[r2SCAN+rVV10] Pr2NiSb2 in No. 122 (remark: 4f moments left out): total magnetic moment per atom = 0.0 μB per atom
[r2SCAN] Ni6Cu3GaSi2 in No. 164: formation energy per atom = -0.3 eV/atom
[r2SCAN+rVV10] Cs4Ta2S11 in No. 29: mean atomic volume = 30 Å^3/atom
[HSE06+D3] Ba4Cu2MgScO5TeSeF in No. 129: formation energy per atom = -2.6 eV/atom
[PBEsol] VS in Pmmn: formation energy per atom = -0.8 eV/atom [observed: VS (phase not stated): formation enthalpy -45 kcal/mol, or -0.976 eV/atom (298 K)]
[r2SCAN] NiIrGe3 in No. 62: theoretical density = 9.87 g cm⁻³, energy above the convex hull of competing phases = 49 meV/atom, cohesive energy of the solid = 4.89 eV/atom, density of states at the Fermi energy = 0.24 per eV per atom
[r2SCAN] Li2Ir in No. 164: formation energy per atom = -0.2 eV/atom
[r2SCAN+rVV10] HgBe3I6 in No. 148, (13-41) facet (remark: perhaps lowered by a distortion): E_surf = 0.2 J m-2
[HSE06] InAl4N5 in P21: computed lowest direct bandgap = 4.17 eV [observed: Al0.8In0.2N (alloy, P63mc): band gap 4.24 eV (film, along c, 300 K, spectroscopic ellipsometry)]
[r2SCAN] TiGe2O6 in No. 60, (110) facet: E_surf = 1.1 J m-2
[r2SCANh] Sr24MnNbW6N32 in Cm, no spin: mean atomic volume = 19 Å^3/atom
[r2SCAN] Zr3O3N2 in No. 63: donor level depth E_C − E_D (hydrogenic model) = 79.8 meV, hydrogenic donor radius = 4.7 Å, static dielectric constant for point-charge screening = 18.5